r2SCAN gives ordered Mg0.75Zn0.25In3 (space group P4/mmm) a unscreened plasma energy of free electrons of 8.03 eV, a least unscreened plasma energy over polarisations of 7.46 eV, a lowest plasmon of 11.27 eV, a plasmonic quality −ε1/ε2 at 633 nm of 3.1, a sunlight absorbed by an opaque piece of 9 % and a daylight through a 10 nm film of 15 %. r2SCAN predicts that ScZnSn2 (space group P4/mmm) has a states at the Fermi level per eV per atom of its element (Sc 3d) of 0.65, a states at the Fermi level per eV per atom of its element (Zn 3d) of 0.006, a states at the Fermi level per eV per atom of its element (Sn 5s) of 0.076 and a states at the Fermi level per eV per atom of its element (Sn 5p) of 0.31. r2SCAN predicts that VCrMn2 (space group Fm-3m) has a magnetisation of 0.21 T and a spin polarisation at Fermi level of 99 %. r2SCAN gives Zr3ZnAl3 (space group C2/m) a field gradient Vzz (Zn) of -4.66 ×10²¹ V/m², a field gradient's asymmetry (Zn) of 0.20, a quadrupole coupling size (Zn) of 13.8 MHz and a highest NQR line (Zn) of 4.09 MHz. r2SCAN gives Cu6Zn5 (space group Immm) a states at the Fermi level per eV per atom of its element (Cu 3d) of 0.069 and a states at the Fermi level per eV per atom of its element (Zn 3d) of 0.006. r²SCAN+U predicts that Fe2IrO6 (space group P4_2/mnm) has a states at the Fermi level per eV per atom of its element (Fe 3d) of 0.15, a states at the Fermi level per eV per atom of its element (Ir 5d) of 1.18 and a states at the Fermi level per eV per atom of its element (O 2p) of 0.32. r2SCAN gives Zr3PdO (space group Cmcm) an interband ε2 (0.5 eV) of 50, an interband ε2 (0.75 eV) of 30, an interband ε2 (1 eV) of 31, an interband ε2 (1.25 eV) of 31, an interband ε2 (1.5 eV) of 29 and an interband ε2 (2 eV) of 25. r2SCAN predicts that SrAuAs (space group P63/mmc) has a quadrupole coupling size (As) of 123 MHz and a highest NQR line (As) of 61.4 MHz. r2SCAN gives Zn3Ti2O7 (space group Cmc21) a mean Bader basin volume (Zn) of 9.3 Å³, a mean Bader basin volume (Ti) of 6.8 Å³ and a mean Bader basin volume (O) of 11.5 Å³. r2SCAN predicts that Cr5Se8 (space group C2/m) has a magnetisation of 0.55 T and a spin polarisation at Fermi level of 96 %. r2SCAN gives Nb2Se2S (space group P2_1/m) a reflectance (450 nm) of 37 %, a reflectance (550 nm) of 37 %, a reflectance (633 nm) of 38 % and a reflectance (650 nm) of 38 %. r2SCAN gives YInS3 (space group R-3) an elastic constant (C11) of 121 GPa, an elastic constant (C12) of 68.2 GPa, an elastic constant (C13) of 56.5 GPa, an elastic constant (C33) of 110 GPa, an elastic constant (C44) of 29.4 GPa and an elastic constant (C14) of 0.7 GPa. r2SCAN gives TlV2O4(IO3)3 (space group Ima2) a distance to the next valence band of 0.00 eV. r²SCAN+rVV10 gives Na2In2GeS6 (space group Cc) a volume of 25 Å³/atom. When Na2In2GeS6 (Cc) is measured, the volume is 25.07 Å³/atom (293 K, diffraction). r2SCAN predicts that TaNbInC (space group P-3m1) has a unscreened plasma energy of free electrons of 4.32 eV, a least unscreened plasma energy over polarisations of 3.03 eV, a lowest plasmon of 17.76 eV, a sunlight absorbed by an opaque piece of 47 %, a daylight through a 10 nm film of 25 % and a width of hyperbolic range of 0.00 eV. r2SCAN predicts that La3N2Cl (space group P63/mmc) has a states at the Fermi level of 0.41 per eV per atom. r2SCAN gives Sc2ZrAg (space group P4/mmm) an interband ε2 (0.5 eV) of 45, an interband ε2 (0.75 eV) of 40, an interband ε2 (1 eV) of 37, an interband ε2 (1.25 eV) of 32, an interband ε2 (1.5 eV) of 23 and an interband ε2 (2 eV) of 18. r2SCAN predicts that Ta8Nb2Au (space group C2/m) has an energy of formation of 0.0 eV/atom. r²SCAN+rVV10 predicts that Ba5SnTe6 (space group C2/m) has a mean Bader basin volume (Ba) of 29.5 Å³, a mean Bader basin volume (Sn) of 28.7 Å³ and a mean Bader basin volume (Te) of 53.3 Å³. r2SCAN predicts that HfOsSi (space group P-62m) has a states at Fermi level with spin-orbit coupling of 0.42 per eV per atom and a cohesive energy with spin-orbit coupling of 7.04 eV/atom. r2SCAN gives Fe3RuIr4 (space group Pmma) a field gradient Vzz (Ru) of 2.50 ×10²¹ V/m², a field gradient's asymmetry (Ru) of 0.68, a quadrupole coupling size (Ru) of 27.8 MHz and a highest NQR line (Ru) of 7.77 MHz. r2SCAN gives LaCu2Zn (space group R-3m) a mean Bader charge (La) of 1.36 e, a mean Bader charge (Cu) of -0.59 e and a mean Bader charge (Zn) of -0.17 e. r²SCAN+U shifted to the HSE06 gap gives K2Na4Co2O5 (space group P4_2/mnm) a refractive index at long wavelengths of 1.76, an electronic permittivity of 3.11, a refractive index at 589 nm of 1.82, a birefringence at long wavelengths of 0.018, a birefringence at 589 nm of 0.011 and a Abbe number of 17. r²SCAN+rVV10 predicts that Ac2SeS2 (space group P-3m1) has a quadrupole coupling size (S) of 0.767 MHz and a highest NQR line (S) of 0.384 MHz.